DFT results

At the r2SCAN+rVV10 level, TlGeF3 in P1, no. 1 shows a magnetic moment of 0.00 μB/atom. According to r2SCAN+U, tetragonal perovskite potassium chromium trifluoride has a volume of 14.7 A^3/atom. Experiment gives KCrF3 (I4/mcm) a volume of 14.69 Å³/atom (diffraction). According to r2SCAN meta-GGA, BaWN3 in P2_1/c, no. 14 has a κph,a (300 K, r2SCAN BTE) of 2.62 W/(m·K), a lattice thermal conductivity along the b axis at 300 K (BTE, r2SCAN) of 3.87 W/(m·K), a lattice contribution to the c-axis thermal conductivity at 300 K from Boltzmann transport theory at the r2SCAN level of 2.05 W/(m·K), a phonon mean free path at which the normalized cumulative κL reaches 0.5 (BTE with r2SCAN, T = 300 K) of 20.8 nm, an average lattice thermal conductivity κL at 300 K without isotope scattering (Boltzmann transport equation, r2SCAN) of 3.13 W/(m·K) and a four-phonon contribution to the total scattering rate of heat-carrying phonons at 300 K (BTE, r2SCAN) of 6.9 %. At the r2SCAN+rVV10 level, CuCd2AlS4 in I-4, no. 82 shows a calculated electronic band gap of 1.34 eV. According to r2SCAN, with independent particles, Y8ZrN6 in R-3, no. 148 has a film k at 365 nm of 0.84 and a n (film, λ = 365 nm) of 1.87. According to HSE06 hybrid DFT, SrHfGeO5 in C2/c, no. 15 has a BTE-calculated a-axis lattice thermal conductivity κL at T = 300 K at the HSE06 level of 3.04 W/(m·K), a κph,b (300 K, HSE06 BTE) of 2.54 W/(m·K), a component of the lattice thermal conductivity tensor along c at 300 K (DFT-HSE06, BTE) of 2.70 W/(m·K), a thermal-conductivity-weighted median phonon mean free path at 300 K from HSE06 BTE calculations of 11.0 nm, an orientation-averaged phonon thermal conductivity at 300 K excluding phonon-isotope scattering (BTE with the HSE06 hybrid functional) of 2.95 W/(m·K) and a four-phonon scattering fraction for heat-carrying phonons at 300 K (BTE, HSE06) of 12.8 %. At the Boltzmann equation in r2SCAN+rVV10 level, CuHg2AlTe4 in Pmn21 shows a wave-like tunneling fraction of the lattice thermal conductivity at 300 K from the Boltzmann transport equation with r2SCAN of 8.23 %, a κL anisotropy (max/min) at 300 K from the r²SCAN phonon BTE of 1.68, a lowest directional κL at 300 K (r2SCAN, phonon BTE) of 0.79 W/(m·K), a mean phonon Γ/ω at 300 K (r2SCAN BTE) of 4.25 %, a mean κ_lat at T = 300 K obtained by solving the phonon Boltzmann equation with r2SCAN force constants of 1.03 W/(m·K) and a r²SCAN+rVV10 κl,avg at T = 300 K and grain size d = 50 nm of 0.600 W/(m·K). At the r2SCAN meta-GGA level, Ca3Ge2O7 in Cmc2_1, no. 36 shows a volumetric mass density of 4.68 g/cm^3, a decomposition energy (negative if stable) of 82 meV per atom and an atomisation energy per atom of 5.43 eV per atom. Measurements on Ca3Ge2O7 (phase not stated) find a density of 3.63 g/cm³. At the r2SCAN+rVV10 level, Rb2Pd3S4 in Fddd, no. 70 shows a magnetic moment of 0.00 μB/atom. According to r2SCAN+rVV10, stillwellite-type barium borophosphate(21-30) has a surface energy of 0.83 J m-2. According to r2SCAN meta-GGA, magnesium metagermanate in Pbca, no. 61 has a G of 66 GPa and a Young modulus of 166 GPa. At the r2SCAN meta-GGA level, MoGaGe in Fdd2, no. 43 shows a ΔEf of -0.13 eV per atom. At the r2SCAN meta-GGA level, Mg2Co5B4(021) in Fmmm, no. 69 shows a surface energy of 2.32 J m-2. According to Meep, on r2SCAN, Rh2ZnH2 in I4/mmm has a contrast of the reticle's dense line/space pattern of 99.9 % and a mask's best-focus shift between two pitches of 10.2 nm. At the a fit to the RPA's screening (on r2SCAN's bands) level, CaHgO2 in R-3m, no. 166 shows a screening wavenumber of 1.34 Å⁻¹. According to r2SCANh, Sr2Nb2O7 in Cmcm has a volume of 13.9 A^3/atom. Experimentally, Sr2Nb2O7 (Cmc21) has a volume of 13.58 Å³/atom (diffraction). At the r2SCAN meta-GGA level, AgIn2SbTe2 in I-4m2, no. 119 shows a G of 16 GPa and a Young modulus of 43 GPa. According to r2SCAN meta-GGA, SiNCl in Pca21 has a ΔEf of -1.37 eV per atom. According to r2SCAN meta-GGA, Pr3NiSn7 in Amm2, no. 38 (remark: 4f moments left out) has a magnetic moment of 0.00 μB/atom. According to phonons alone in r2SCAN, at 300 K, KAg3Cd2 in Cmcm has a r2SCAN electron mean free path at 300 K, including any spin-orbit correction of 18.8 nm and a resistivity due to phonon scattering at 300 K, calculated with the r2SCAN functional and any correction for spin-orbit interaction of 18.54 micro-ohm cm. At the r2SCAN meta-GGA level, Cu2HfGa in P63/mmc shows a G of 68 GPa and a Young modulus of 178 GPa. According to r2SCAN, of the electrons alone, at long wavelengths, ZrSi2O6 in C2/c, no. 15 has an optical birefringence of 0.058 and an optical index n of 1.729. At the r2SCAN meta-GGA level, Zr3CN2 in P-3m1 shows a volume of 12.4 A^3/atom. According to AMSET without the carriers' screening of phonons (r2SCAN's bands fitted to HSE06's, with spin-orbit coupling), ZrGeO3 in R-3 has a polar optical phonon (POP) fraction of intrinsic hole scattering at 600 K of 100 %, a thermoelectric power factor (PF) anisotropy ratio, best/worst axis, with hole doping optimized for the best axis (AMSET, T = 600 K) of 1.5, a p-type PF_max (AMSET, best axis, 600 K) of 2.3 μW/(cm K²), an AMSET electrical conductivity at 600 K for a hole concentration of 10¹⁹ cm⁻³ of 13 S/cm and a hole mobility at p = 10¹⁹ cm⁻³ and 600 K (AMSET) of 8 cm² V⁻¹ s⁻¹.